Calculations on Cu3SrBa2O6 in #12 with PBEsol (remark: without LO-TO splitting) yield a highest phonon wavenumber at q = 0 (without LO–TO splitting) of 465 cm-1. Calculations on Sn3MgPb2Se6 in #12 with r²SCAN (remark: without LO-TO splitting) yield a highest phonon wavenumber at q = 0 (without LO–TO splitting) of 263 cm-1. Calculations on CaSrBa2Sb2 in #115 with r²SCAN (remark: without LO-TO splitting) yield a highest phonon wavenumber at q = 0 (without LO–TO splitting) of 171 cm-1. With r²SCAN, we obtain for W2TaB6 in #166 (uniaxial strain ∥ [11-20]: -1.5%, transverse dimensions constant) (remark: without LO-TO splitting) a highest phonon wavenumber at q = 0 (without LO–TO splitting) of 931 cm-1. Calculations on CsSrAs in P4/nmm with LDA (remark: without LO-TO splitting) yield a highest phonon wavenumber at q = 0 (without LO–TO splitting) of 164 cm-1. With PET-MAD-S 1.6 (machine-learned potential), we obtain for Ti3O in #167 (remark: without LO-TO splitting) a highest phonon wavenumber at q = 0 (without LO–TO splitting) of 521 cm-1. Calculations on Zn2Cd2CaTe5 in #160 (+0.75% strain applied along the [0001] axis) with PET-MAD-S 1.6 (machine-learned potential) (remark: without LO-TO splitting) yield a highest phonon wavenumber at q = 0 (without LO–TO splitting) of 233 cm-1. Calculations on PoTeSe4 in #10 with BEEF-vdW (remark: without LO-TO splitting) yield a highest phonon wavenumber at q = 0 (without LO–TO splitting) of 199 cm-1. With r²SCAN, we obtain for RbPbIrH6 in F-43m (remark: without LO-TO splitting) a highest phonon wavenumber at q = 0 (without LO–TO splitting) of 2016 cm-1. With AM05, we obtain for AlCuIrTi in #216 (remark: without LO-TO splitting) a highest phonon wavenumber at q = 0 (without LO–TO splitting) of 309 cm-1. With r²SCAN, we obtain for Rb2TeO2F4 in #87 (remark: without LO-TO splitting) a highest phonon wavenumber at q = 0 (without LO–TO splitting) of 832 cm-1. Calculations on HgCN2 in #14 (+1.2% strain applied along the [001] axis) with r²SCAN+rVV10 (remark: without LO-TO splitting) yield a highest phonon wavenumber at q = 0 (without LO–TO splitting) of 2102 cm-1. With GFN1-xTB (tight binding), we obtain for SnGeSi in P-3m1 (+5.4% shear strain between [11-20] and [1-100]) (remark: without LO-TO splitting) a highest phonon wavenumber at q = 0 (without LO–TO splitting) of 379 cm-1. Calculations on W6Ti in #166 with HSE06 (remark: without LO-TO splitting) yield a highest phonon wavenumber at q = 0 (without LO–TO splitting) of 302 cm-1. Calculations on Heusler Co2MnSb in Fm-3m (at 3 GPa) with r²SCAN (remark: without LO-TO splitting) yield a highest phonon wavenumber at q = 0 (without LO–TO splitting) of 248 cm-1. Calculations on SnGaCo in #216 with PET-OMAD-S (machine-learned potential) (remark: without LO-TO splitting) yield a highest phonon wavenumber at q = 0 (without LO–TO splitting) of 210 cm-1. With r²SCAN, we obtain for BTaO4 in I41/amd (remark: without LO-TO splitting) a highest phonon wavenumber at q = 0 (without LO–TO splitting) of 1002 cm-1. Calculations on TaSnTiSe6 in #156 ((10-10) biaxial strain, ε = +1%) with rVV10 (remark: without LO-TO splitting) yield a highest phonon wavenumber at q = 0 (without LO–TO splitting) of 265 cm-1. With r²SCAN, we obtain for MgNa2SiSe4 in #121 (remark: without LO-TO splitting) a highest phonon wavenumber at q = 0 (without LO–TO splitting) of 420 cm-1. Calculations on Ir6WTi in #123 with PET-OMat-S (machine-learned potential) (remark: without LO-TO splitting) yield a highest phonon wavenumber at q = 0 (without LO–TO splitting) of 224 cm-1. Calculations on InLiS2 in #140 with PBEsol (remark: without LO-TO splitting) yield a highest phonon wavenumber at q = 0 (without LO–TO splitting) of 358 cm-1. Measurements on InLiS2 (Pna21) find a highest zone-centre phonon of 400 cm⁻¹ (at room temperature, by infrared reflectivity, on a single crystal). Calculations on V2NbTaC2 in #156 with MACE-MPA-0 (machine-learned potential) (remark: without LO-TO splitting) yield a highest phonon wavenumber at q = 0 (without LO–TO splitting) of 536 cm-1. With HISS+SOC, we obtain for SnPd2Li in #225 (remark: without LO-TO splitting) a highest phonon wavenumber at q = 0 (without LO–TO splitting) of 358 cm-1. Calculations on CrCo2Te4 in #111 with BEEF-vdW (remark: not the ground state; doubtful; without LO-TO splitting) yield a highest phonon wavenumber at q = 0 (without LO–TO splitting) of 299 cm-1.